{"compound": "tetragonal NaMgBi", "space_group": "P4/nmm, #129", "method": "HSE06", "computed direct gap Eg^dir [eV]": 0.74}
{"compound": "orthorhombic CsCuZrSe3", "space_group": "Cmcm, #63", "method": "r2SCAN", "computed direct gap Eg^dir [eV]": 0.53}
{"compound": "Cd(NH3)(NH2)I", "space_group": "Cm", "method": "HSE06", "computed direct gap Eg^dir [eV]": 3.03}
{"compound": "MgMnVTe3", "space_group": "Amm2", "method": "r2SCAN", "computed direct gap Eg^dir [eV]": 1.29}
{"compound": "Ta2Mo2O11", "space_group": "R-3m", "method": "r2SCAN", "computed direct gap Eg^dir [eV]": 3.10}
{"compound": "CsRb3O2", "space_group": "R-3m", "method": "HSE06", "computed direct gap Eg^dir [eV]": 1.96, "theoretical density [g/cm³]": 3.68, "E_compound − E_competing phases [meV per atom]": 12}
{"compound": "orthorhombic CoOF", "space_group": "Pmn2_1, #31", "method": "r2SCAN+U", "computed direct gap Eg^dir [eV]": 1.73}
{"compound": "rhombohedral (Br2)(NH3)2", "space_group": "R-3m, #166", "method": "HSE06", "computed direct gap Eg^dir [eV]": 3.62}
{"compound": "monoclinic Cd2(CN2)F2", "space_group": "C2/m, #12", "method": "HSE06", "computed direct gap Eg^dir [eV]": 3.82}
{"compound": "tetragonal ordered Hg0.5Cd0.5S2C2N2", "space_group": "I-4, #82", "experiment": "band gap = 3.27 eV", "method": "HSE06", "computed direct gap Eg^dir [eV]": 3.73}
{"compound": "monoclinic TlAlTe2", "space_group": "C2/m, #12", "method": "HSE06", "computed direct gap Eg^dir [eV]": 1.63}
{"compound": "tetragonal Li3BaMg2Sb3", "space_group": "P-4m2, #115", "method": "HSEsol", "computed direct gap Eg^dir [eV]": 0.91, "theoretical density [g/cm³]": 4.30, "E_compound − E_competing phases [meV per atom]": 52}
{"compound": "tetragonal Cs3Zn2F7", "space_group": "I4/mmm, #139", "method": "HSE06", "computed direct gap Eg^dir [eV]": 7.54}
{"compound": "rhombohedral H3SI", "space_group": "R3m, #160", "method": "r2SCAN+D4", "computed direct gap Eg^dir [eV]": 4.14}
{"compound": "K3LiS2", "space_group": "R32", "method": "HSE06", "computed direct gap Eg^dir [eV]": 3.55}
{"compound": "Ni3Se2S4", "space_group": "P21/c", "method": "HSE06", "computed direct gap Eg^dir [eV]": 1.93}
{"compound": "tetragonal CsAgMg2Te3", "space_group": "P4_2/mmc, #131", "method": "HSE06", "computed direct gap Eg^dir [eV]": 1.63}
{"compound": "cubic CsRbO", "space_group": "F-43m, #216", "method": "HSE06", "computed direct gap Eg^dir [eV]": 3.45}
{"compound": "rhombohedral Ba2Be2HfO6", "space_group": "R-3m, #166", "method": "HSE06", "computed direct gap Eg^dir [eV]": 6.31}
{"compound": "rhombohedral Li4NbSe2Cl3", "space_group": "R3m, #160", "method": "HSE06+D3", "computed direct gap Eg^dir [eV]": 1.82, "E_compound − E_competing phases [meV per atom]": 13}
{"compound": "cristobalite-type PON", "space_group": "I2_12_12_1, #24", "system": "NSP calculation", "method": "r2SCAN", "computed direct gap Eg^dir [eV]": 6.28}
{"compound": "Pb5Bi2O8", "space_group": "I4/mmm", "method": "HSE06", "computed direct gap Eg^dir [eV]": 1.71}
{"compound": "Sr2ZnAs2", "space_group": "Cmc21", "method": "HSE06", "computed direct gap Eg^dir [eV]": 1.13, "theoretical density [g/cm³]": 4.74, "E_compound − E_competing phases [meV per atom]": -65}
{"compound": "orthorhombic CNCl", "space_group": "Pmmn, #59", "method": "r2SCAN", "computed direct gap Eg^dir [eV]": 6.38}
{"compound": "monoclinic BaSnS2", "space_group": "P2_1/c, #14", "experiment": "band gap = 2.4 eV (monoclinic)", "method": "HSE06", "computed direct gap Eg^dir [eV]": 2.44}
{"compound": "ReF4", "space_group": "Cmce", "method": "HSE06", "computed direct gap Eg^dir [eV]": 3.15}
{"compound": "cotunnite-type ThO2", "experiment": "ThO2 (Fm-3m): band gap = 5.75 eV, density = 9.87 g/cm³ (288 K)", "method": "HSE06", "computed direct gap Eg^dir [eV]": 5.10, "theoretical density [g/cm³]": 10.76, "E_compound − E_competing phases [meV per atom]": 148}
{"compound": "monoclinic Li2YBiI6", "space_group": "P2_1/m, #11", "method": "r2SCAN+D4", "computed direct gap Eg^dir [eV]": 1.24}
{"compound": "orthorhombic KAgThS3", "space_group": "Cmcm, #63", "method": "HSE06", "computed direct gap Eg^dir [eV]": 3.42}
{"compound": "tetragonal FeCrF6", "space_group": "P4_2nm, #102", "method": "r2SCAN+rVV10", "computed direct gap Eg^dir [eV]": 1.58}
{"compound": "rhombohedral KUN2", "space_group": "R-3m, #166", "method": "r2SCAN", "computed direct gap Eg^dir [eV]": 0.90}
{"compound": "Cs2As2OF10", "space_group": "P21/m", "method": "HSE06", "computed direct gap Eg^dir [eV]": 6.86, "theoretical density [g/cm³]": 3.66, "E_compound − E_competing phases [meV per atom]": 5}